DFT results

Q: What does v2-sregTM give for Ba2LaTaO6 [R-3] (-1.5% biaxial strain in the (11-20) plane, other dimensions held) (remark: doubtful: the cells may differ in a second way, such as a distortion that only some of them made, so their differences needn't come from the stated change)?
A: The theoretical energy gap is 3.81 eV.

Task: estimate the PBEsol result for PbZn2Se4 [I-42m] (same cell size and shape as Zn2SnSe4).
Answer: theoretical energy gap 0.00 eV

Task: estimate the r2SCAN result for VHf2TiO8 [C222] ((100) in-plane biaxial strain of +1%).
Answer: theoretical energy gap 0.00 eV

Task: estimate the MS-PBEl result for VCrP8 [C2].
Answer: theoretical energy gap 0.00 eV

Task: estimate the LDA result for TaHfSe4 [P-3m1] (same cell size and shape as TaPtSe4).
Answer: theoretical energy gap 0.00 eV

Q: What does PBEsol give for B2 calcium telluride (pressurized to 0.5 GPa)?
A: The theoretical energy gap is 0.00 eV.
When CaTe (Fm-3m) at ambient pressure is measured, the optical gap is 4.1 eV.

Task: estimate the HSE06 result for Ni2Mg2Si3 [C2/m] (pressurized to 8 GPa).
Answer: theoretical energy gap 0.00 eV

Task: estimate the HSE06 result for niobium pentoxide [C2/m] (under +4.5% shear between [001] and [010]).
Answer: theoretical energy gap 4.12 eV
Measurements on unstrained Nb2O5 (U3O8 type) find a band gap of 3.3 eV.

Task: estimate the rMS-RPBEl result for NbCuO3 [R-3].
Answer: theoretical energy gap 1.19 eV
Measurements on NbCuO3 (C2/m) find a band gap of 1.89 eV (powder, diffuse reflectance).

Task: estimate the HSE06 result for Pt2Co9Fe [P3m1] ((11-20) in-plane biaxial strain of +2%).
Answer: theoretical energy gap 0.00 eV

Task: estimate the B3LYP result for thortveitite-type scandium disilicate.
Answer: theoretical energy gap 6.54 eV

Task: estimate the GW (G₀W₀@r2SCAN) result for rhombohedral S [R-3] (at 1 GPa).
Answer: theoretical energy gap 3.71 eV
As measured, S (Fddd) at ambient pressure has a band gap of 2.6 eV (300 K).

Q: What does SCAN+rVV10 give for WNbGe2Si2 [C2/m] (pressurized to 2.5 GPa)?
A: The theoretical energy gap is 0.00 eV.

Task: estimate the PBEsol result for Al2Ca3P4 [C2/c].
Answer: theoretical energy gap 1.10 eV

Task: estimate the vdW-DF2 result for In2Al5As4Sb3 [R3m] (on the lattice of Ga2Al5As4Sb3).
Answer: theoretical energy gap 0.00 eV

Task: estimate the mBEEF result for lithium cobalt oxide [P63/mmc].
Answer: theoretical energy gap 2.15 eV